{"compound": "triclinic Li5Ti3Ge2B5O20", "space_group": "P1", "method": "r²SCAN", "volume [Å³ per atom]": 10.4}
{"compound": "tetragonal ScPd5Al2", "space_group": "I4/mmm", "method": "r²SCAN", "volume [Å³ per atom]": 14.9}
{"compound": "cubic CuAuBe2", "space_group": "Fm-3m", "method": "r²SCAN", "volume [Å³ per atom]": 11.2}
{"compound": "rhombohedral Sr2Mg15Hg2", "space_group": "R-3m", "method": "r²SCAN", "volume [Å³ per atom]": 25.1}
{"compound": "orthorhombic CaTi2O4", "space_group": "Cmcm", "method": "r²SCAN", "volume [Å³ per atom]": 10.7, "experiment": "volume 10.87 Å³/atom (diffraction)"}
{"compound": "orthorhombic Ba2Mg2SiAs4", "space_group": "Ibam", "method": "r²SCAN", "volume [Å³ per atom]": 26.7}
{"compound": "tetragonal KPd2P2", "space_group": "P4/mmm", "method": "r²SCAN", "volume [Å³ per atom]": 21.2}
{"compound": "trigonal Ti2Tl2C", "space_group": "P-3m1", "method": "r²SCAN", "volume [Å³ per atom]": 17.4}